Calculated properties

BaIr2BAs (I4mm), [110]–[001] shear strain: +5.4%; sX-LDA; calculated band gap 0.00 eV
Mg4Ir4Ga2SiGe (I4mm); DFT-r2SCAN; calculated band gap 0.00 eV
VMoNi4 (Pmmn); DFT (LDA); calculated band gap 0.00 eV
NbMo3Se6Te2 (P3m1), at 4 GPa; HSE06+D3(BJ); calculated band gap 0.00 eV
MnFe7 (Fm-3m); HSE12s; calculated band gap 0.00 eV
Cd2SeTe (P3m1), +1.5% shear strain between [0001] and [11-20]; DFT-PBEsol; calculated band gap 0.15 eV
beta-V2O5 (P21/m), +2% biaxial strain in the (001) plane, other dimensions held; r2SCAN+D3(BJ); calculated band gap 1.65 eV; vs experiment: unstrained V2O5 (layered bulk V2O5, Pmmn): optical gap = 2.35 eV (optical measurement from earlier literature)
HfNb2Si2C5 (R3m); OFR2; calculated band gap 0.00 eV
K2SnH5F (I4mm); DFT-HSE06; calculated band gap 2.72 eV
Pd3Fe7 (C2/m), spins alternating (010) planes; DFT-HSE06; calculated band gap 0.00 eV
RuAl2 (I4/mmm), biaxially strained by -1.5% in the (100) plane; DFT-r2SCAN; calculated band gap 0.00 eV; vs experiment: unstrained RuAl2 (Fddd): band gap = 0.3 eV (polycrystal, 95% dense, Arrhenius fit of resistivity above 500 K)
Pd2Pt2Al (I4/mmm), uniaxial strain ∥ [100]: +3%; MS-PBEl; calculated band gap 0.00 eV
In2Al2STe3 (P3m1), biaxially strained by +1% in the (0001) plane; HSE06+D3; calculated band gap 1.09 eV
Y2ZrCu6 (P6/mmm); r2SCAN+D3(BJ)-ATM+SOC; calculated band gap 0.00 eV
NiPt3O8 (P-3m1), biaxially strained by +2.25% in the (0001) plane; r2SCAN+rVV10; calculated band gap 0.74 eV
MgTiAu4 (Cmmm); HSE12; calculated band gap 0.00 eV
hcp argon (P63/mmc); r2SCAN+D3(BJ)-ATM; calculated band gap 9.58 eV; vs experiment: Ar (Fm-3m): band gap = 14.16 eV (limit of the j=3/2 exciton series)
MgSn2Se2Te (Fmm2); DFT-r2SCAN; calculated band gap 0.38 eV
Pd5Pt4 (C2/m); MS0; calculated band gap 0.00 eV
PtNi3Si2 (P-6m2); DFT-HSE06; calculated band gap 0.00 eV
Cd5Pb2S6Se (R3m); DFT-HSE06; calculated band gap 1.74 eV
Y6N5F (C2/m), biaxially strained by -2% in the (001) plane; DFT-r2SCAN; calculated band gap 0.00 eV
cyclododecasulfur (sulphur), biaxially strained by -1.5% in the (001) plane; evGW0@r2SCAN; calculated band gap 3.70 eV; vs experiment: unstrained S (native sulfur, Fddd): band gap = 2.6 eV (approximate)
La4SnPTe2 (P2/m); DFT-r2SCAN; calculated band gap 0.00 eV